Computed values

ZrTi$_2$Nb$_6$ intermetallic (C2/m), (001)-oriented surface, film 14.0 angstroms in thickness / HSE12s+SOC (remark: doubtful: it includes the strain energy of another functional's geometry) / surface energy 2.27 J/m2
Na$_3$InP$_2$O$_8$ (C2/m) / HSE / lattice constant a 8.669 Å / lattice constant b 5.482 Å / lattice constant c 7.054 Å
zinc selenide (Pmmn) / HSE / volume 25.2 Å³/atom; vs expt.: ZnSe (F-43m): volume = 22.55 Å³/atom (diffraction)
Pt2Si (I4/mmm) / HSE / volume 15.3 Å³/atom; vs expt.: volume = 15.49 Å³/atom (diffraction)